Computed values

CaMgF4(010) surface (space group Cmmm), 14.3 Å slab by HSE06@PBE => ionization energy 10.11 eV
WSiC2 (space group P63mc), Sb_Si, substituted fraction x = 1/8 by GGA-PBEsol => lattice constant a 3.107 Å, lattice constant c 11.33 Å, mean distance from the doped site to its 4 nearest neighbours 2.108 Å, change in volume per atom 2.342 %
MoFeCuMg (space group P4mm) by RPBE => density of states within about 0.2 eV of the Fermi level 0.637 states/eV per atom, mean Fermi velocity 3.547 10⁵ m/s, spin polarisation near the Fermi level -31.66 %, largest spin moment on one atom 2.436 μB
ordered Zr0.5Ti0.5O2(100) surface (space group I-4m2), 3.9 Å slab by LDA => electron affinity 4.16 eV
ordered HgSe0.8Te0.2(100) surface (space group I-4m2), 6.6 Å slab by PBEsol+D3 => surface energy 0.42 J/m2
α-quartz SiO2 by HSE06@PBE => calculated widest gap near the Fermi level 7.878 eV, calculated gap between filled and empty levels 7.878 eV; vs lab value: band gap 9.0 eV (quartz, approximate)
BiSb3Te6 (space group Cm), sheet, 3 layers by HSE06 => calculated smallest direct gap 0.513 eV; vs lab value: bulk BiSb3Te6 (alloy, R-3m): band gap 0.17 eV (FTIR absorption edge)
NiCo2Si6 (space group Immm), (100) surface, 5.7 Å film by GGA-PBEsol => mean distance to the nearest neighbour 2.285 Å, distance between the film's outermost nuclei 3.759 Å, shortest distance between two atoms 2.271 Å
KPd2O3 (space group R-3m), V_O^{×}, 24-atom cell, μi = μi(pure element) by r2SCAN+rVV10 (remark: doubtful: it includes the strain energy of another functional's geometry) => defect formation energy 2.53 eV
In5GaTe2Se4, freestanding sheet by HSE06@PBE (remark: doubtful) => ionization energy 5.93 eV
ordered Cd0.5Zn0.5S(11-20) surface (space group P3m1), 7.9 Å slab by HSE03 => electron affinity 3.58 eV
rocksalt AlAs (space group Fm-3m), V_As^{×}, 54-atom supercell, Al-rich conditions by LAK (remark: doubtful) => defect formation energy 0.40 eV
TiTaSi4 (space group F222), Sc substituting for Ti, 1 in 6 by r2SCAN+D3(BJ)-ATM (remark: doubtful: it includes the strain energy of another functional's geometry) => substitution energy 0.56 eV
PtCu3(010) surface (space group C2/m), 5.4 Å slab by PET-MAD-S 1.6 (machine-learned potential) => surface energy 1.97 J/m2
BiSbO4 (space group Cmmm), V_Bi^{×}, 24-atom supercell by HSE06 (remark: doubtful) => net spin moment of the cell 0.000 μB, largest spin moment on one atom 0.000 μB
ordered Cd0.5Zn0.5ClBr (space group Cm), freestanding sheet, 2-layer stack by LDA => hole mass (harmonic mean over directions) 0.773 m_e